DFT results

hexagonal Hf₄SnC₂Se (P6̄m2) by r2SCAN+SOC => DOS near EF (about ±0.4 eV) 0.280 states/eV per atom
monoclinic K₂YSbS₄ (P2/m), point defect Y_Sb⁰, 32-atom simulation cell by DD-r2SCANH => calculated widest DOS gap near the Fermi level EF 3.059 eV, calculated energy separation between the highest filled and lowest empty states 3.059 eV
Ba₃Ag₂Sn₂, (001)-oriented film, film thickness ~8 Å, plane indexed on the ordered lattice, In replacing the outermost Sn atoms by HSE06 => calculated E_gap 0.00 eV
trigonal PdPtGe (P31m), point defect Pt_Ge⁰ (next to 3 Pd and 6 Pt), 27-atom cell, chemical potentials of the pure elements by LDA (remark: doubtful: it includes the strain energy of another functional's geometry) => E_f 3.06 eV
alpha-PbO2 (Pbcn), F substituting for O, 1 in 16 by r2SCAN+rVV10 => calculated energy separation between the highest filled and lowest empty states 0.000 eV
hexagonal Ta₃PbS₆ (P6₃/mcm), point defect V_Ta⁰ (site 2 of 2), 40-atom cell, chemical potentials of the pure elements by HSE06 (remark: doubtful: it includes the strain energy of another functional's geometry) => E_f 5.09 eV
monoclinic LaCoAl (P2₁/c) by HSE06 (remark: doubtful: it includes the strain energy of another functional's geometry) => enthalpy of formation -0.21 eV per atom
hexagonal Pd₆Ge₂S (P6̄2m), point defect Mn_Pd (4-fold site), with 5.56% manganese by GGA-PBEsol => DOS near EF (about ±0.4 eV) 0.369 states/eV per atom, electron spin polarization in an energy window around EF -6.98 %, net spin magnetization integrated over the cell 1.246 μB, highest spin moment of any atom 1.636 μB
orthorhombic ZrRhP (Pnma), point defect Au_Rh, substituted fraction x = 1/8 by HSE06 => substitution energy 2.96 eV
magnesium metagermanate ilmenite by DD-r2SCANH => calculated widest DOS gap near the Fermi level EF 7.526 eV, calculated energy separation between the highest filled and lowest empty states 7.526 eV [expt.: MgGeO3 (Pbca): optical gap = 5.68 eV (polycrystal, 295 K, diffuse reflectance)]
orthorhombic Ca₂Zn₃Ga₄Si (C222) by AM05 => DOS near EF (about ±0.4 eV) 0.257 states/eV per atom
ScW (P4/nmm), (001) surface, 22.5 Å film by HSE06 => DOS near EF (about ±0.2 eV) 0.581 states/eV per atom
orthorhombic Hf₃VCN₃ (Amm2), neutral vanadium-on-Hf antisite (next to 1 C and 5 N), 32-atom cell, chemical potentials of the pure elements by r²SCAN (remark: doubtful) => E_f 1.56 eV
B2 iron monosilicide by r²SCAN => cell volume per atom 10.2 Å^3/atom
tetragonal W₂Al₅(100) surface (P4/mbm), d_slab = 13.7 Å by MS0 => electron work function 4.52 eV
W2S3Te (P2/m) by rev-vdW-DF2 => cell volume per atom 20.0 Å^3/atom
orthorhombic U₂CrN₃(010) surface (Immm), d_slab = 7.4 Å by LDA => DOS near EF (about ±0.2 eV) 1.460 states/eV per atom, electron spin polarization in an energy window around EF 29.91 %, highest spin moment of any atom 1.729 μB
orthorhombic Ca₂Al₇Ga (C222) by optB88-vdW => DOS near EF (about ±0.4 eV) 0.327 states/eV per atom
orthorhombic WTiO₄(100) surface (P2₁2₁2), d_slab = 7.0 Å by PBEsol+DMFT => calculated E_gap 0.00 eV
trigonal BaZrAs₂O₈ (P3̄), point defect Sb_As, substituted fraction x = 1/6 by r2SCAN+D3(BJ) => substitution energy 1.20 eV
orthorhombic NiCuGa₄ (Fmmm), point defect Au_Ni, substituted fraction x = 1/4 by LDA (remark: doubtful: it includes the strain energy of another functional's geometry) => substitution energy 0.72 eV
triclinic Li₂SnI₄ (P1̄), point defect Liᵢ⁰, 35-atom cell, chemical potentials of the pure elements by SevenNet-0+D3(BJ) (machine-learned potential) => E_f -1.70 eV
rhombohedral NbNi₃(0001) surface (R3̄m), d_slab = 12.8 Å by r²SCAN => electron work function 4.92 eV
CdZn5S3Se3 (R3), neutral S vacancy (site 1 of 3), 24-atom cell by HSE06 => mean radial shift ⟨Δr⟩ of the defect's first neighbours (negative if inward) 0.051 Å, displacement d_max of the most displaced host atom 0.758 Å
monoclinic InAlTe₂S (Cm) by rVV10 (remark: doubtful: the gap is so narrow that the bands may be inverted) => hole effective mass mh* harmonically averaged over directions 0.441 m₀
monoclinic Re₃Cl₈F (Cm), pair in the far arrangement by DSH => calculated widest DOS gap near the Fermi level EF 2.209 eV, calculated energy separation between the highest filled and lowest empty states 2.209 eV
cubic K₂TaSnO₆ (Fm3̄m), point defect V_O⁰, 30-atom simulation cell by GGA-PBEsol => DOS near EF (about ±0.4 eV) 0.379 states/eV per atom
TiHg (P4/mmm), (110) surface, 12.7 Å film by MVS => total magnetic moment per atom 0.67 μB per atom
tetragonal Sc₂PtSn(110) surface (P4/mmm), d_slab = 6.9 Å by optPBE-vdW => DOS near EF (about ±0.2 eV) 0.587 states/eV per atom
orthorhombic CaMg₂S₃(010) surface (Immm), d_slab = 5.4 Å by HSE06+BSE => Eb (lowest direct exciton) 0.961 eV, energy of the lowest optically active exciton 3.200 eV
orthorhombic Eu₂OI₂ (Ibam), point defect Cl_O, substituted fraction x = 1/6 by GGA-PBEsol (remark: doubtful) => substitution energy 2.61 eV
tetragonal BiNbO₄ (bismuth niobate) (I4₁/a), point defect V_Nb⁰, 24-atom cell, chemical potentials of the pure elements by GGA-PBEsol (remark: doubtful) => E_f 13.39 eV